DFT results

## α-chromia, +0.75% axial strain in the [11-20] direction
PBEsol results
cell volume per atom: 9.3 Å³/atom
observed: unstrained Cr2O3 (R-3c): volume = 9.64 Å³/atom (diffraction)

## zircon-type gadolinium vanadate, -2% equibiaxial strain in (110)
PET-OMat-S (machine-learned potential) results
energy relative to the unstrained structure: 6.292 meV per atom
direction-averaged in-plane stress σ_ip (positive for tension): -3.554 GPa

## RuCo2PtSi8 (space group P4/mmm)
PBEsol results
density: 6.390 g cm⁻³
mean nearest-neighbour distance: 2.330 Å
length of lattice vector a: 5.354 Å
c-axis length: 5.790 Å
mean distance d_avg of the 8 nearest atoms from the Pt site: 2.494 Å

## ScMoGa2 (space group Pmm2, No. 25)
r2SCAN results
remark: doubtful: it includes the strain energy of another functional's geometry
formation energy: -0.19 eV atom⁻¹

## KMnH3 (space group Pm-3m, No. 221), spins antiparallel between neighbouring (110) planes
PBEsol results
net magnetic moment μ: 0.00 μB per atom

## SnPb3O4 (space group I4mm, No. 107), +1.2% equibiaxial strain in (001)
rev-vdW-DF2 results
length of lattice vector a: 5.695 Å
c-axis length: 9.834 Å
density: 8.374 g cm⁻³
mean nearest-neighbour distance: 2.276 Å
shortest center-to-vertex distance in the O coordination polyhedron: 2.225 Å
maximum distance from O to its first-shell neighbors: 2.366 Å

## rocksalt lanthanum monoselenide (space group Fm-3m, No. 225)
PBEsol results
cell volume per atom: 27.3 Å³/atom
observed: volume = 27.60 Å³/atom (diffraction)

## Nb3AsP2 (space group Cm), +2% biaxial strain in the (010) plane
LAK results
remark: doubtful: the average over energy may be far from the value at the Fermi level itself, and can even change the other way
N(E) within ~0.4 eV of E_F: 0.251 states/eV per atom

## Ge2BiAsTe5 (space group P3m1, No. 156), ordered P3m1 structure with 20% unlike-atom pairs
rev-vdW-DF2 results
length of lattice vector a: 4.236 Å
c-axis length: 16.99 Å
density: 6.711 g cm⁻³
mean nearest-neighbour distance: 2.970 Å

## KBiO2 (space group R-3m, No. 166), in the unit cell of RbBiO2
MACE-MPA-0 (machine-learned potential) results
compression modulus: 51 GPa

## NbSn3Te8 (space group P-6m2, No. 187)
r²SCAN+D3(BJ) results
remark: doubtful: it includes the strain energy of another functional's geometry
formation energy: -0.09 eV atom⁻¹

## Mg3Sn5O8 (space group P4mm, No. 99)
PBE+D3(BJ) results
density: 4.792 g cm⁻³
mean nearest-neighbour distance: 2.135 Å
length of lattice vector a: 3.914 Å
c-axis length: 17.97 Å
mean distance d_avg of the 4 nearest atoms from the Mg site: 1.975 Å

## TiMoSi4 (space group Amm2)
PET-OMat-S (machine-learned potential) results
remark: doubtful: it relaxed to a cell whose proportions differ from the given one's by over 8%
cell volume per atom: 14.2 Å³/atom

## ordered CdS0.25Se0.5Te0.25 (space group P4mm, No. 99)
rev-vdW-DF2 results
N(E) within ~0.2 eV of E_F: 0.188 states/eV per atom

## Si3Ge5 (space group Pmm2), -1.5% biaxial strain in the (100) plane
PBEsol results
cell volume per atom: 21.3 Å³/atom

## wurtzite InN (space group P63mc), +2.25% shear strain between [11-20] and [0001]
PET-OMAD-S (machine-learned potential) results
energy relative to the unstrained structure: 1.078 meV per atom
τ_shear: 0.983 GPa